DFT results

When rock salt NaCl (+3% [111] uniaxial strain, lateral dimensions fixed) is calculated with PBE+D3, the energy relative to the unstrained cell is 2.370 meV/atom and the uniaxial stress, positive in tension is 1.189 GPa. When orthorhombic Sr$_2$Ca$_2$As$_2$O (Imm2) (using the Sr$_2$Ca$_2$Sb$_2$O cell parameters) is calculated with PBEsol, the calculated smallest direct gap is 1.061 eV. We ran PBE on rhombohedral ordered LiTa$_{0.5}$Nb$_{0.5}$O$_3$ (R3) and found that its calculated band gap is 3.53 eV. When tetragonal Lu$_2$FeGa$_8$ intermetallic (P4/mmm) is calculated with PW91, the volume is 17.6 Å³ per atom. We ran PBE on tetragonal tantalum tungsten carbide Ta$_4$WC$_5$ (I4/m) (under uniaxial strain of +4.5% in the [001] direction) and found that its lattice constant a is 6.994 Å, its lattice constant c is 4.653 Å, its density is 14.12 g/cm³, its mean distance to the nearest neighbour is 2.200 Å, its shortest distance from Ta to its first shell of neighbours is 2.196 Å and its longest distance from Ta to its first shell of neighbours is 2.327 Å. We ran PBE on hexagonal YSc intermetallic (P$\bar{6}$m2) (biaxially strained by +2.4% in the (0001) plane) (remark: without LO-TO splitting) and found that its highest zone-center phonon frequency is 193 cm⁻¹. When CoNiSi2 (P4/mmm) (on the lattice of CoPdSi2) is calculated with PBEsol, the net magnetic moment is 0.11 μB per atom. We ran PBE on trigonal ordered Mo$_{0.5}$W$_{0.5}$N (P$\bar{3}$m1) (under uniaxial strain of -3.6% in the [0001] direction) and found that its volume is 10.0 Å³ per atom. When D022 TaPd$_3$ (I4/mmm) is calculated with rev-vdW-DF2 (remark: doubtful: it includes the strain energy of another functional's geometry), the formation energy is -0.49 eV per atom. Measurements on TaPd3 (I4/mmm) find a formation enthalpy of -144.4 kJ/mol (direct synthesis calorimetry at 1473 K). We ran PBEsol on 14H-carborundum (P3m1) (biaxially strained by +3% in the (10$\bar{1}$0) plane, cell otherwise fixed) (remark: doubtful) and found that its energy relative to the unstrained cell is 30.16 meV/atom. When hexagonal close-packed iridium is calculated with PBEsol, the volume is 14.1 Å³ per atom. In the lab, Ir (Fm-3m) shows a volume of 14.15 Å³/atom (diffraction). When orthorhombic lead aluminum hafnium oxide PbAl$_2$HfO$_6$ (Imm2) (biaxially strained by -2% in the (010) plane) is calculated with MACE-MPA-0 (machine-learned potential), the energy relative to the unstrained cell is 8.211 meV/atom and the mean in-plane stress, positive in tension is -6.060 GPa. When a freestanding sheet of TiSSe (uniaxial strain ε$_{yy}$ = +1.2%, y in-plane and ⊥ shortest lattice vector) is calculated with LDA+SOC, the work function is 5.73 eV. We ran PET-OMAD-S+D3(BJ) (machine-learned potential) on InS (R3m) and found that its volume is 24.5 Å³ per atom. When InS (Pnnm) is measured, the volume is 23.29 Å³/atom (diffraction). We ran PBEsol on orthorhombic Ti$_2$NbMo$_3$ intermetallic (Cmmm) (biaxially strained by +2.4% in the (001) plane) and found that its longest distance from Ti to its first shell of neighbours is 3.244 Å and its strain normal to the (001) plane is -2.605 %. When monoclinic Ga$_3$Al$_3$As$_5$Sb (Cm) (biaxially strained by -1% in the (001) plane) is calculated with PBE+D3(BJ), the hole mass (harmonic mean over directions) is 0.155 m_e, the energy relative to the unstrained cell is 2.323 meV/atom and the mean in-plane stress, positive in tension is -1.573 GPa. When Ni3Sb2PBr (C2) (+0.75% uniaxial strain along [100]) is calculated with PBEsol, the density of states within about 0.4 eV of the Fermi level is 0.522 states/eV per atom. When L12 NbZn$_3$ (Pm$\bar{3}$m) is calculated with PBEsol, the density of states within about 0.2 eV of the Fermi level is 0.340 states/eV per atom, the mean Fermi velocity is 5.554 10⁵ m/s, the shear modulus (Hill average) is 80.89 GPa, the Young's modulus (Hill average) is 203.3 GPa, the elastic constant C11 is 217.2 GPa and the elastic constant C12 is 100.2 GPa. When rhombohedral dialuminum triselenide (R3) (biaxially strained by +2.25% in the (0001) plane, cell otherwise fixed) is calculated with r²SCAN, the mean electron effective mass is 0.20 electron masses. We ran r²SCAN on orthorhombic vanadium hafnium niobium carbide VHf$_2$NbC$_4$ (Pmmm) (biaxially strained by -1% in the (001) plane) and found that its density of states within about 0.2 eV of the Fermi level is 0.357 states/eV per atom, its energy relative to the unstrained cell is 4.388 meV/atom and its mean in-plane stress, positive in tension is -6.302 GPa. We ran mBJ on tetragonal ordered Hf$_{0.75}$Zr$_{0.25}$Se$_2$ (P$\bar{4}$2m) and found that its calculated smallest direct gap is 1.096 eV. We ran PET-OMat-S+D3(BJ) (machine-learned potential) on trigonal ordered W$_{0.5}$Mo$_{0.5}$S$_{1.5}$Te$_{0.5}$ (P3m1) (biaxially strained by +3% in the (0001) plane, cell otherwise fixed) and found that its lowest optical phonon at the zone centre (negative if imaginary) is 24.89 cm⁻¹. We ran GFN1-xTB (tight binding) on monoclinic SnSi$_5$C$_6$ (C2) (biaxially strained by +2.4% in the (100) plane, cell otherwise fixed) and found that its calculated smallest direct gap is 1.956 eV. When CaSnO3 (R-3) (+1% uniaxial strain along [0001]) is calculated with PET-OMAD-S (machine-learned potential), the volume is 13.4 Å³ per atom. Experiment gives unstrained CaSnO3 (R-3) a volume of 13.29 Å³/atom (diffraction). When cubic Ag$_2$NiSn intermetallic (Fm$\bar{3}$m) is calculated with LDA, the volume is 15.9 Å³ per atom. We ran PBEsol on IrCo2NiGe4 (P4/mmm) and found that its density of states within about 0.2 eV of the Fermi level is 0.713 states/eV per atom. When trigonal barium strontium titanium oxide Ba$_2$SrTi$_3$O$_9$ (P3m1) (under uniaxial strain of -1% in the [1$\bar{1}$00] direction) is calculated with PBE, the volume is 13.1 Å³ per atom. We ran r2SCAN+rVV10 on orthorhombic strontium bismuth tantalum oxide Sr$_2$BiTaO$_6$ (Pmm2) (using the Ca$_2$BiTaO$_6$ cell parameters) and found that its calculated smallest direct gap is 2.414 eV. When CsAgF2 (P4/mmm) is calculated with PBEsol, the lowest optical phonon at the zone centre (negative if imaginary) is -171.0 cm⁻¹. We ran PBE0@PBE on SnS2 (I-42d) (+3.6% shear strain between [001] and [110]) and found that its calculated band gap is 3.19 eV. Experimentally, unstrained SnS2 (hexagonal, P-3m1) has a band gap of 2.3 eV. We ran LDA on Ag (Im-3m) and found that its volume is 16.1 Å³ per atom. Experimentally, Ag (Fm-3m) has a volume of 17.05 Å³/atom (293 K, diffraction). When cubic pyrochlore lead pyrotantalate is calculated with PET-MAD-S 1.6 (machine-learned potential), the volume is 14.0 Å³ per atom.